First-principles data

ordered ZnS0.4Te0.6 (Imm2) / optB88-vdW / theoretical E_gap: 0.73 eV
ordered Sc0.25In0.25Ga0.5N (R-3m) / r2SCAN / average volume per atom: 10.7 Å3/atom
Ba4BiSbO8 (Cmmm) / r2SCAN / average volume per atom: 17.7 Å3/atom
CuCdHgAs2O8 (P1) / B3LYP / theoretical E_gap: 3.09 eV
digallium pentatelluride (I4/m) / PBEsol / lowest ω_opt(Γ) (< 0 if imaginary): 59.85 1/cm
ScGa4AlN6 (P3m1) / PBEsol / elastic Debye temperature θD: 535.8 K
ordered Hg0.2Zn0.8S0.2Te0.8 (R3m) / SOGGA / average volume per atom: 27.0 Å3/atom
SrCaN12 (F222) / SevenNet-l3i5 (machine-learned potential) / E_form: -0.24 eV per atom
TaPd3 (P63/mmc) / r2SCAN+rVV10 / E_form: -0.46 eV per atom [observed: TaPd3 (I4/mmm): formation enthalpy -144.4 kJ/mol (direct synthesis calorimetry at 1473 K)]
Sr2ZnPBi (P2_1/m) / PBEsol / average volume per atom: 29.9 Å3/atom
ordered TiCd0.75Hg0.25 (I4/mmm) / r2SCAN (remark: without LO-TO splitting) / highest phonon wavenumber at q = 0 (without LO–TO splitting): 220 1/cm
TiTaNb2Ge2 (P4mm) / SevenNet-0 (machine-learned potential) (remark: without LO-TO splitting) / highest phonon wavenumber at q = 0 (without LO–TO splitting): 267 1/cm
RbKNaP (P6_3mc) / MS-PBEl / average volume per atom: 34.0 Å3/atom
zirconium monogermanide (Cmcm) / HSE06 / lowest ω_opt(Γ) (< 0 if imaginary): 104.4 1/cm
ordered Cu2Sn0.5Ge0.5S3 (Cm) / AM05 / average volume per atom: 19.1 Å3/atom
Ca2TaO4 (I4/mmm), at 2 GPa / PBEsol (remark: without LO-TO splitting) / highest phonon wavenumber at q = 0 (without LO–TO splitting): 714 1/cm